Simulation summary

1. B1 PbSe, (001) surface plane, 15.3-Å-thick slab: HSE03 electron affinity 3.6 eV; vs measured: PbSe (Fm-3m): electron affinity 4.2 eV
2. GaBP2 (P3m1), neutral phosphorus on the gallium site (PGa), relative to the pure elements, supercell of 36 atoms: revTPSS (remark: doubtful: it includes the strain energy of another functional's geometry) defect formation enthalpy ΔH_f 1.7 eV
3. Mo6AlPt (Pm-3): EAM (force field) V/N 16 Å³/atom
4. Mo2SSe3 (Pmn21): r²SCAN+D3(BJ) calculated electronic band gap 0.9 eV
5. alpha-alane (AlH3), (11-20) surface plane, 9.0-Å-thick slab: revPBE+D3(BJ) valence band maximum below the vacuum level 6.7 eV
6. MoAlB MAB phase: r²SCAN V/N 12 Å³/atom; vs measured: volume 11.61 Å³/atom (diffraction)
7. Hf2CoNi3Si4 (C222): r²SCAN unit-cell edge length a 5.265 Å, b-axis lattice constant 9.584 Å, c lattice constant 5.270 Å, density 8.796 g/cm^3, mean NN distance 2.364 Å, average distance d_avg from Hf to the 16 nearest atoms 2.954 Å
8. GeSc2SeTe3 (Imm2), (010) surface, 8.6 Å film: HSEsol valence band maximum below the vacuum level 4.7 eV